First-principles data

Task: estimate the LDA result for Na3Li(SO4)2·6H2O in R3c.
Answer: a-axis length 8.187 Å and length of lattice vector c 29.252 Å
As measured, it has a = 8.44, c = 30.19 Å.

Q: What does r²SCAN give for defect chalcopyrite HgGa2S4 in I-4?
A: The a-axis length is 5.590 Å and the length of lattice vector c is 10.262 Å.
In the lab, it shows a = 5.507, c = 10.23 Å (defect chalcopyrite, 298 K).

Q: What does HSE give for CsSc(SeO3)2 in Pnma?
A: The a-axis length is 17.929 Å, the length of lattice vector b is 5.615 Å and the length of lattice vector c is 7.106 Å.
In the lab, CsSc(SeO3)2 (Pnma) shows a = 17.48, b = 5.604, c = 6.992 Å (298 K, diffraction, on the paper's own axes).

Q: What does rev-vdW-DF2 give for Zr2SnC MAX phase?
A: The a-axis length is 3.368 Å and the length of lattice vector c is 14.584 Å.
Experimentally, it has a = 3.358, c = 14.57 Å (211 MAX phase).

Q: What does r2SCAN+D4 give for LaIn3 in Pm-3m?
A: The a-axis length is 4.748 Å.
Measurements on it find a = 4.739 Å.

Task: estimate the r2SCAN0 result for Eu3S4 in I-43d.
Answer: a-axis length 8.573 Å
In experiments on it, a = 8.534 Å (Th3P4 type).

Q: What does OFR2 give for jalpaite (Ag3CuS2)?
A: The a-axis length is 8.379 Å and the length of lattice vector c is 12.080 Å.
When it is measured, a = 8.671, c = 11.757 Å (jalpaite, 298 K).

Q: What does GGA-PBEsol give for GdPd3 in Pm-3m?
A: The a-axis length is 4.073 Å.
Measurements on GdPd3 (Pm-3m) find a = 4.08 Å (diffraction).

Task: estimate the BEEF-vdW result for Sr3Cu2Sc2O5S2 in I4/mmm.
Answer: a-axis length 4.109 Å and length of lattice vector c 26.383 Å
In experiments on it, a = 4.076, c = 25.985 Å (diffraction).

Q: What does r²SCAN give for body-centered cubic W?
A: The a-axis length is 3.169 Å.
When it is measured, a = 3.16 Å (powder, Debye-Scherrer X-ray diffraction).

Task: estimate the PBE0 result for K3Ta2AsSe11 in Cc.
Answer: a-axis length 15.116 Å, length of lattice vector b 13.404 Å, length of lattice vector c 10.083 Å and angle β between lattice vectors a and c 99.44 degrees

Q: What does r²SCAN give for wurtzite AgI?
A: The a-axis length is 4.650 Å and the length of lattice vector c is 7.594 Å.
When it is measured, a = 4.592, c = 7.51 Å (wurtzite).